DFT results

r²SCAN gives MnFe2Pd [P4/nmm] a cell volume per atom of 13.3 Å³ per atom.
r²SCAN gives Ca4 Si2 Sr1 [I4/mmm, no. 139] (remark: the magnetic order is undecided) a magnetic moment per atom of 0.02 Bohr magnetons per atom.
r²SCAN gives Ir3Si2 [P-3m1] a formation enthalpy of -0.68 eV per atom.
r²SCAN gives B2 Fe2 Ru1 Y1 [R-3m, no. 166] a cell volume per atom of 12.1 Å³ per atom.
r²SCAN gives Cu1 S3 Sr1 Ti1 [Cmcm, no. 63] a shear modulus G of 39 GPa and an elastic modulus (E) of 100 GPa.
r2SCAN+rVV10 gives Mo1 S4 [Pm, no. 6] a formation enthalpy of -0.57 eV per atom.
r2SCANh predicts that Cu2FeAlO4 [R-3m] has a computed bandgap of 1.29 eV.
r²SCAN predicts that skutterudite RhAs<sub>3</sub> has a cell volume per atom of 19.2 Å³ per atom. Measurements on it find a volume of 18.86 Å³/atom (diffraction).
derived from the RPA on the spins' coupling (on r2SCAN+U's orbitals) gives 4H-BaMnO<sub>3</sub> [P6<sub>3</sub>/mmc, no. 194] a ΔE<sub>RPA</sub> = E(FM) − E(lowest antiparallel order) of 99 meV per magnetic atom.
r2SCAN+U gives Mn2 O4 V1 [I4<sub>1</sub>/amd, no. 141] a formation enthalpy of -2.18 eV per atom.
r²SCAN gives Ni1 Pt2 V1 [I4/mmm, no. 139] a K<sub>0</sub> of 241 GPa.
HSE predicts that Al4 Mn1 O8 [P2<sub>1</sub>/c, no. 14] has a HSE06 Young's modulus of 401 GPa, an elastic shear modulus μ at the HSE06 level of 162 GPa and a bulk modulus B of 256 GPa.
r2SCAN+rVV10 predicts that rock-salt SnSe [Fm-3m] has a formation enthalpy of -0.44 eV per atom. Measurements on SnSe (Pnma) find a formation enthalpy of -21.7 kcal/mol (298 K, hot-zone calorimetry).
r²SCAN gives a (0001)-oriented Pd6 S1 surface [P-31c, no. 163] a WF of 5.32 eV.
r²SCAN gives Ag3Sn6As [P-3m1] a cell volume per atom of 25.3 Å³ per atom.
r2SCAN+U predicts that Cu2Ni2O5 [C2/m] has a ρ of 6.16 g cm⁻³ and an energy above the convex hull of competing phases of 42 meV/atom.